Calculated properties

## monoclinic gallium(III) sulfide (space group Cc, #9)
PET-MAD-S 1.6+D3(BJ) (machine-learned potential) results
volume: 21 Å^3/atom
experiment: volume 21.34 Å³/atom (294 K, diffraction)

## vacancy-ordered double perovskite Rb2WCl6 (space group Fm-3m), neutral Rb vacancy, 36-atom cell
DFT (PBEsol) results
remark: doubtful: the average over energy may be far from the value at the Fermi level itself, and can even change the other way
electronic density of states near the Fermi level (within about 0.4 eV): 0.729 states/eV per atom

## MoSi (space group P2_13, #198), Bi_Si center, 6.25% Bi substitution
r2SCAN meta-GGA results
lattice parameter a: 4.904 Å
average bond length at the dopant site (13 nearest neighbors): 2.912 Å
lattice volume change on a per-atom basis: 2.680 %

## ordered Ge0.75Si0.25 (space group R-3m, #166), neutral Li_i center, in the germanium-rich limit, using a cell of 32 atoms
DFT (PBE) results
defect formation energy: 0.3 eV